As measured, ScS (Fm-3m) has a volume of 17.23 Å³/atom (diffraction). Within r2SCAN, rock-salt ScS (space group Fm-3m) is found to have an atomic volume of 17.7 Å³ per atom.